Computed values

Compound	Space group	Case	Theory	Remark	Result	observed
PdGeSe3	C2/m, No. 12	gallium substituting for germanium, 1 in 6	rVV10	-	computed width of the largest electronic gap close to EF 0.492 eV; computed energy separation between the highest filled and lowest empty states 0.000 eV	-
AgCuCdSiTe4	I-4, No. 82	lead substituting for copper, 20% Pb	HSE06	doubtful: the k-mesh, or the interpolation on it, may be too coarse	computed width of the largest electronic gap close to EF 1.051 eV	-
HInO2	P213, No. 198	thallium substituting for indium, 1 in 8	HISS	-	computed width of the largest electronic gap close to EF 4.053 eV; computed energy separation between the highest filled and lowest empty states 4.053 eV	HInO2 (Pmn21): optical gap 3.7 eV (at an unstated temperature, by diffuse reflectance, on a powder)
NaCaCrH6	F-43m	-	r²SCAN	-	computed width of the largest electronic gap close to EF 2.733 eV; computed energy separation between the highest filled and lowest empty states 2.733 eV	-
Cu2CdSnTe4	I-42m, No. 121	sulfur substituting for tellurium, 25% S	HSE06	doubtful	computed width of the largest electronic gap close to EF 0.710 eV	-
Al7P3As4	P1	Sb substituting for As (site 4 of 4), 1 in 8	GAM	-	computed width of the largest electronic gap close to EF 1.576 eV; computed energy separation between the highest filled and lowest empty states 1.576 eV	-
ScInTe3	Cc, No. 9	manganese substituting for scandium, 1 in 6	HSE06	doubtful: the moment doesn't fit the electron count, so bands are partly filled on this k-mesh	computed width of the largest electronic gap close to EF 1.009 eV; computed energy separation between the highest filled and lowest empty states 0.000 eV; net spin magnetic moment per cell 4.25 μB; maximum local spin moment 4.512 μB	-
nickel(II) tungstate (NiWO4)	P2/c, No. 13	hydrogen substituting for oxygen (next to 1 Ni and 2 W), 12.5% H	HSE06	not the ground state	computed width of the largest electronic gap close to EF 2.333 eV; computed energy separation between the highest filled and lowest empty states 0.770 eV; net spin magnetic moment per cell 3 μB; maximum local spin moment 1.692 μB	undoped NiWO4 (wolframite, P2/c): band gap 2.97 eV
Ag3Cu3P2S8	P1, No. 1	-	evGW@r2SCAN	-	computed width of the largest electronic gap close to EF 2.017 eV; computed energy separation between the highest filled and lowest empty states 2.017 eV	Ag1.5Cu1.5PS4 (alloy, Pmn21): band gap 2.37 eV (diffuse reflectance)
chalcopyrite CuGaTe2	I-42d	Sb substituting for Ga, 1 in 10	PBEsol	-	computed width of the largest electronic gap close to EF 0.449 eV; computed energy separation between the highest filled and lowest empty states 0.449 eV	undoped CuGaTe2 (I-42d): band gap 1.24 eV (at about 300 K)
RbNaS	P4/nmm, No. 129	zinc substituting for sodium, 1 in 8	r²SCAN	-	computed width of the largest electronic gap close to EF 2.484 eV; computed energy separation between the highest filled and lowest empty states 0.000 eV	-
cubic double perovskite strontium aluminum tantalate	-	silver substituting for strontium, 1 in 8	r2SCAN+rVV10	-	computed width of the largest electronic gap close to EF 4.268 eV; computed energy separation between the highest filled and lowest empty states 0.000 eV	-
NaBa3BiO6	R-3c	-	optPBE-vdW	-	computed width of the largest electronic gap close to EF 2.223 eV; computed energy separation between the highest filled and lowest empty states 2.223 eV	-
MgSc2SnN4	Pmm2, No. 25	cadmium substituting for scandium (site 1 of 2), 1 in 8	GAM	doubtful: the moment doesn't fit the electron count, so bands are partly filled on this k-mesh	computed width of the largest electronic gap close to EF 0.713 eV; computed energy separation between the highest filled and lowest empty states 0.000 eV	-
ZnN6	C2, No. 5	fluorine substituting for nitrogen (site 4 of 8), 2.78% F	HSE06	-	computed width of the largest electronic gap close to EF 3.151 eV; computed energy separation between the highest filled and lowest empty states 3.151 eV; net spin magnetic moment per cell 2 μB; maximum local spin moment 0.608 μB	-
silicon disulfide (SiS2)	P21/c, No. 14	chromium substituting for silicon, 1 in 12	rVV10	-	computed width of the largest electronic gap close to EF 0.731 eV; computed energy separation between the highest filled and lowest empty states 0.731 eV	-
cadmium silicon phosphide (CdSiP2)	I-42d, No. 122	antimony substituting for phosphorus, 1 in 16	SCAN+rVV10	-	computed width of the largest electronic gap close to EF 1.438 eV; computed energy separation between the highest filled and lowest empty states 1.438 eV	undoped CdSiP2 (I-42d): band gap 2.2 eV
Ga2SnI6	R3	In substituting for Sn, 1 in 4	HSE06+D3(BJ)	-	computed width of the largest electronic gap close to EF 1.394 eV; computed energy separation between the highest filled and lowest empty states 0.727 eV; net spin magnetic moment per cell 1 μB; maximum local spin moment 0.336 μB	-
alpha-yttrium pyrosilicate	P-1, No. 2	neutral oxygen vacancy (site 10 of 14), 44-atom cell	mBEEF	-	computed width of the largest electronic gap close to EF 4.143 eV; computed energy separation between the highest filled and lowest empty states 4.143 eV	-
InGa2As2Sb	I-4m2, No. 119	silicon substituting for gallium, 1 in 10	HSE06	-	computed width of the largest electronic gap close to EF 0.248 eV; computed energy separation between the highest filled and lowest empty states 0.000 eV	-
HZnOF	Pnma, No. 62	-	LC-ωPBE+SOC	-	computed width of the largest electronic gap close to EF 10.38 eV; computed energy separation between the highest filled and lowest empty states 10.38 eV	HZnOF (Pna21): optical gap 3.6 eV (298 K, direct transition assumed, UV-Vis Tauc plot)
Cd5B3O9Cl	Cm, No. 8	-	r2SCAN+D4	-	computed width of the largest electronic gap close to EF 2.388 eV; computed energy separation between the highest filled and lowest empty states 2.388 eV	-
potassium niobium oxide (KNbO3)	Amm2, No. 38	cesium substituting for potassium, 25% Cs	HSE06	-	computed width of the largest electronic gap close to EF 3.920 eV; computed energy separation between the highest filled and lowest empty states 3.920 eV	-
MgZrRhAl	F-43m	-	HSE06	-	computed width of the largest electronic gap close to EF 0.924 eV; computed energy separation between the highest filled and lowest empty states 0.924 eV	-
ordered Cd0.4Zn0.6S0.2Se0.8	R3m, No. 160	neutral zinc vacancy (site 1 of 3), 30-atom cell	HSE12s	doubtful: the moment doesn't fit the electron count, so bands are partly filled on this k-mesh	computed width of the largest electronic gap close to EF 1.647 eV; computed energy separation between the highest filled and lowest empty states 0.000 eV; net spin magnetic moment per cell 1 μB; maximum local spin moment 0.390 μB	-
silver(I) nitrate (AgNO3)	R-3c, No. 167	-	HSE06	-	computed width of the largest electronic gap close to EF 3.372 eV; computed energy separation between the highest filled and lowest empty states 3.372 eV	-
PbSnSSe	Cm, No. 8	bromine substituting for sulfur (site 1 of 2), 1 in 9	r²SCAN	-	computed width of the largest electronic gap close to EF 0.420 eV; computed energy separation between the highest filled and lowest empty states 0.000 eV	-
FrPbF3	R3c, No. 161	-	HSE06	-	computed width of the largest electronic gap close to EF 4.358 eV; computed energy separation between the highest filled and lowest empty states 4.358 eV	-
ordered Ga2Ge0.5Si0.5O5	P-1, No. 2	-	HSE06	-	computed width of the largest electronic gap close to EF 4.854 eV; computed energy separation between the highest filled and lowest empty states 4.854 eV	-
SrZrGeO5	C2/c, No. 15	-	r²SCAN	-	computed width of the largest electronic gap close to EF 4.354 eV; computed energy separation between the highest filled and lowest empty states 4.354 eV	-
YScAs2O8	I-4m2	-	HSE06	-	computed width of the largest electronic gap close to EF 6.018 eV; computed energy separation between the highest filled and lowest empty states 6.018 eV	-
wolframite-type MgMoO4	P2/c	Se substituting for Mo, 1 in 4	HSE06	-	computed width of the largest electronic gap close to EF 3.779 eV; computed energy separation between the highest filled and lowest empty states 3.779 eV	MgMoO4 (C2/m): optical gap 4.97 eV (the energy at which the edge's Urbach tails converge, from 100 to 500 K, by optical absorption, on a single crystal)